1. TiTaAl2 (space group P2/m): GGA-PBEsol average volume per atom 16.5 Å3/atom
2. lonsdaleite Si, (101̄0) in-plane biaxial strain of +3%: GGA-PBEsol average volume per atom 21.0 Å3/atom; vs measured: unstrained Si (Fd-3m): volume = 20.02 Å³/atom (298 K, diffraction)
3. Sr2HfZrO6 (space group Pm): SevenNet-0 (machine-learned potential) average volume per atom 19.1 Å3/atom
4. rhombohedral KSr₄ (space group R3̄m, no. 166): HSE average volume per atom 59.9 Å3/atom
5. tetragonal MgLa₄Cu (space group P4/mmm, no. 123): r²SCAN+D4 average volume per atom 29.8 Å3/atom
6. rhombohedral NaInO₂ (space group R3̄m, no. 166): GGA-PBEsol average volume per atom 12.4 Å3/atom
7. SrPtCuZn (space group R3m): r²SCAN average volume per atom 21.4 Å3/atom
8. tetragonal ordered W₀.₅Mo₀.₅Rh (space group I4/mmm, no. 139): rMS-RPBEl average volume per atom 14.5 Å3/atom
9. tetragonal Mg₂LaNbO₆ (space group I4/m, no. 87): HSE average volume per atom 13.7 Å3/atom
10. L12 MnPt₃, (111) in-plane biaxial strain of +1%: OFR2 average volume per atom 14.8 Å3/atom; vs measured: unstrained MnPt3 (Pm-3m): volume = 14.83 Å³/atom (diffraction)
11. orthorhombic MgCd₂HgS₄ (space group Amm2, no. 38): DFT-LDA average volume per atom 24.0 Å3/atom
12. trigonal Ca₂MgS₃ (space group P3̄m1, no. 164): PET-OMAD-S (machine-learned potential) average volume per atom 20.6 Å3/atom
13. rhombohedral ordered Cd₀.₇₅Hg₀.₂₅Te (space group R3m, no. 160): AM05 average volume per atom 34.3 Å3/atom
14. La3LuO6 (space group P3m1), +3.6% uniaxial strain along [0001]: DFT-LDA average volume per atom 15.0 Å3/atom
15. monoclinic GaAl₃PSb₃ (space group Cm, no. 8): HSE average volume per atom 26.8 Å3/atom
16. trigonal InAl₃N₃Sb (space group P3m1, no. 156): HSE average volume per atom 15.7 Å3/atom
17. half-Heusler YNiBi, under an applied pressure of 2 GPa: GGA-PBEsol average volume per atom 21.3 Å3/atom
18. TeO2 (space group C2/c): rVV10 average volume per atom 16.1 Å3/atom; vs measured: TeO2 (P41212): volume = 14.70 Å³/atom (diffraction)
19. rhombohedral YSc₂AlN₄ (space group R3̄m, no. 166), (101̄0) in-plane biaxial strain of -0.8%: GGA-PBEsol average volume per atom 11.1 Å3/atom
20. triclinic ordered LiTe₀.₇₅S₀.₂₅ (space group P1, no. 1): GGA-PBEsol average volume per atom 24.1 Å3/atom
21. beta-HfNBr: r²SCAN+D3(BJ) average volume per atom 18.3 Å3/atom; vs measured: HfNBr (Pmmn): volume = 21.12 Å³/atom (diffraction)
22. orthorhombic Sr₃PdAs₄ (space group Immm, no. 71): SOGGA average volume per atom 26.2 Å3/atom
23. tetragonal LaAg₄Zn₂ (space group I4/mmm, no. 139): GGA-PBEsol average volume per atom 18.4 Å3/atom
24. rhombohedral ZnO (space group R3m, no. 160), uniaxially strained by +3% along [0001]: Tersoff (force field) average volume per atom 11.9 Å3/atom; vs measured: unstrained ZnO (P63mc): volume = 11.90 Å³/atom (293 K, diffraction)
25. rhombohedral Zr₃Te₅Se (space group R3, no. 146): BEEF-vdW average volume per atom 31.7 Å3/atom
26. monoclinic BF₂ (space group P2₁/c, no. 14), under an applied pressure of 2 GPa: HSE06+D3 (remark: doubtful: it relaxed to a cell whose proportions differ from the given one's by over 8%) average volume per atom 11.9 Å3/atom; vs measured: BF2 (P21/c) at ambient pressure: volume = 14.07 Å³/atom (diffraction)
27. trigonal CdPbSeTe (space group P3m1, no. 156), under an applied pressure of 3 GPa: vdW-DF3-opt1 average volume per atom 30.3 Å3/atom
28. tetragonal CaZnLaAg (space group P4mm, no. 99): GGA-PBEsol average volume per atom 24.8 Å3/atom
29. tetragonal RhNi₂Sn (space group P4/mmm, no. 123): r²SCAN+rVV10 average volume per atom 13.4 Å3/atom
30. CsBr3 (space group R-3m): HISS average volume per atom 38.5 Å3/atom
31. Pt7Ag (space group Fm-3m): PET-OMat-S (machine-learned potential) average volume per atom 15.7 Å3/atom
32. trigonal CdO (space group P3m1, no. 156): r²SCAN average volume per atom 16.3 Å3/atom; vs measured: CdO (Fm-3m): volume = 12.94 Å³/atom (diffraction)